DFT results

| Formula | Symmetry | Case | Theory | Result | experiment |
|---|---|---|---|---|---|
| TaNbC2 | P-6m2 | - | GGA-PBEsol | elastic constant C13 186.4 GPa; elastic constant C33 616.3 GPa; elastic constant C44 99.48 GPa; Poisson's ratio (Hill average) 0.296; longitudinal speed of sound in a polycrystal 6.867 km/s; transverse speed of sound in a polycrystal 3.693 km/s | - |
| AuIn2 | P-3m1 | - | r²SCAN | elastic constant C13 54.59 GPa; elastic constant C33 101.8 GPa; elastic constant C44 15.37 GPa; Poisson's ratio (Hill average) 0.396; longitudinal speed of sound in a polycrystal 2.458 km/s; transverse speed of sound in a polycrystal 1.022 km/s | - |
| PdPtSbBi | P3m1 | - | GGA-PBE | elastic constant C13 89.94 GPa; elastic constant C33 139.4 GPa; elastic constant C44 34.05 GPa | - |
| CdS | P6_3mc | with the lattice vectors of CdSe | GGA-PBE | elastic constant C13 12.39 GPa; elastic constant C33 55.81 GPa; elastic constant C44 16.14 GPa; Poisson's ratio (Hill average) 0.230; longitudinal speed of sound in a polycrystal 3.580 km/s; transverse speed of sound in a polycrystal 2.119 km/s | unstrained CdS (P63mc): C13 = 51 GPa, Poisson's ratio = 0.364 (isotropic average of measured elastic constants); unstrained CdS (hexagonal, P63mc): C33 = 94.1 GPa (single crystal, 298 K), C44 = 14.9 GPa (single crystal, 298 K); unstrained CdS (wurtzite, P63mc): longitudinal speed of sound = 4.24 km/s, transverse speed of sound = 1.84 km/s |
| ReSSe | R3m | - | rVV10 | elastic constant C13 34.66 GPa; elastic constant C33 56.18 GPa; elastic constant C44 7.75 GPa; Poisson's ratio (Hill average) 0.327 | - |
| Cd6S3Se2Te | P31m | - | GGA-PBE | elastic constant C13 32.52 GPa; elastic constant C33 77.40 GPa; elastic constant C44 12.89 GPa | - |
| In3GaSe3S | P3m1 | - | PBE+D3(BJ) | elastic constant C13 12.38 GPa; elastic constant C33 36.95 GPa; elastic constant C44 10.34 GPa | - |
| HfAl | P4/mmm | - | r²SCAN | elastic constant C13 84.86 GPa; elastic constant C33 173.6 GPa; elastic constant C44 108.4 GPa; Poisson's ratio (Hill average) 0.253; longitudinal speed of sound in a polycrystal 4.811 km/s; transverse speed of sound in a polycrystal 2.765 km/s | - |
| Hf2N2S | P-3m1 | - | GGA-PBEsol | elastic constant C13 104.2 GPa; elastic constant C33 281.5 GPa; elastic constant C44 103.4 GPa; Poisson's ratio (Hill average) 0.290; longitudinal speed of sound in a polycrystal 5.475 km/s; transverse speed of sound in a polycrystal 2.976 km/s | - |
| LiInO2 | P4_12_12 | - | GGA-PBEsol | elastic constant C13 53.54 GPa; elastic constant C33 107.8 GPa; elastic constant C44 23.65 GPa; Poisson's ratio (Hill average) 0.353; longitudinal speed of sound in a polycrystal 4.506 km/s; transverse speed of sound in a polycrystal 2.149 km/s | - |
| Cd3ZnS3Se | R3m | - | GGA-PBEsol | elastic constant C13 44.04 GPa; elastic constant C33 101.6 GPa; elastic constant C44 17.31 GPa | - |
| calcite-type VBO3 | - | - | GGA-PBE | elastic constant C13 118.6 GPa; elastic constant C33 230.6 GPa; elastic constant C44 86.31 GPa; Poisson's ratio (Hill average) 0.286; longitudinal speed of sound in a polycrystal 8.840 km/s; transverse speed of sound in a polycrystal 4.841 km/s | - |
| omega-Zr | P6/mmm | - | GGA-PBE | elastic constant C13 47.43 GPa; elastic constant C33 196.5 GPa; elastic constant C44 33.55 GPa; Poisson's ratio (Hill average) 0.297; longitudinal speed of sound in a polycrystal 4.868 km/s; transverse speed of sound in a polycrystal 2.615 km/s | Poisson's ratio = 0.311 (ultrasonic velocities), longitudinal speed of sound = 4.996 km/s (polycrystal, ultrasonic interferometry at about 7-11 GPa), transverse speed of sound = 2.616 km/s (polycrystal, ultrasonic interferometry at about 7-11 GPa) |
| HfTaC2 | P4/mmm | - | r²SCAN | elastic constant C13 127.8 GPa; elastic constant C33 641.7 GPa; elastic constant C44 201.2 GPa; Poisson's ratio (Hill average) 0.204; longitudinal speed of sound in a polycrystal 6.587 km/s; transverse speed of sound in a polycrystal 4.019 km/s | - |
| Al2SbAs | R3m | - | GGA-PBE | elastic constant C13 28.69 GPa; elastic constant C33 115.0 GPa; elastic constant C44 29.36 GPa | - |
| WNi | P4/mmm | - | GGA-PBEsol | elastic constant C13 214.4 GPa; elastic constant C33 387.9 GPa; elastic constant C44 170.9 GPa; Poisson's ratio (Hill average) 0.321; longitudinal speed of sound in a polycrystal 5.322 km/s; transverse speed of sound in a polycrystal 2.733 km/s | - |
| Ge3SSeTe | P3m1 | - | GGA-PBEsol | elastic constant C13 29.52 GPa; elastic constant C33 56.79 GPa; elastic constant C44 33.96 GPa; Poisson's ratio (Hill average) 0.250; longitudinal speed of sound in a polycrystal 3.930 km/s; transverse speed of sound in a polycrystal 2.270 km/s | - |
| ZnSiCS | P3m1 | - | GGA-PBEsol | elastic constant C13 59.36 GPa; elastic constant C33 330.9 GPa; elastic constant C44 64.62 GPa; Poisson's ratio (Hill average) 0.242; longitudinal speed of sound in a polycrystal 7.791 km/s; transverse speed of sound in a polycrystal 4.547 km/s | - |
| LiZnPSe4 | I-4 | - | GGA-PBEsol | elastic constant C13 22.60 GPa; elastic constant C33 34.65 GPa; elastic constant C44 16.56 GPa; Poisson's ratio (Hill average) 0.309; longitudinal speed of sound in a polycrystal 3.174 km/s; transverse speed of sound in a polycrystal 1.670 km/s | - |
| Al3As2Sb | I-4m2 | - | GGA-PBE | elastic constant C13 43.89 GPa; elastic constant C33 91.59 GPa; elastic constant C44 44.30 GPa | - |
| GaScO3 | R-3c | - | GGA-PBE | elastic constant C13 82.40 GPa; elastic constant C33 168.8 GPa; elastic constant C44 63.01 GPa; Poisson's ratio (Hill average) 0.294; longitudinal speed of sound in a polycrystal 7.187 km/s; transverse speed of sound in a polycrystal 3.884 km/s | - |
| Ba2Ca3As2O2 | I4/mmm | - | GGA-PBEsol | elastic constant C13 21.38 GPa; elastic constant C33 70.91 GPa; elastic constant C44 21.71 GPa; Poisson's ratio (Hill average) 0.248; longitudinal speed of sound in a polycrystal 4.448 km/s; transverse speed of sound in a polycrystal 2.574 km/s | - |
| InGa2Al3P6 | P31m | - | GGA-PBE | elastic constant C13 34.50 GPa; elastic constant C33 163.4 GPa; elastic constant C44 37.20 GPa; Poisson's ratio (Hill average) 0.254; Vickers hardness (empirical estimate) 6.819 GPa; longitudinal speed of sound in a polycrystal 6.427 km/s | - |
| 1T-TaS2 | P-3m1 | - | PBE+D3(BJ) | elastic constant C13 11.24 GPa; elastic constant C33 59.60 GPa; elastic constant C44 20.64 GPa; Poisson's ratio (Hill average) 0.189 | - |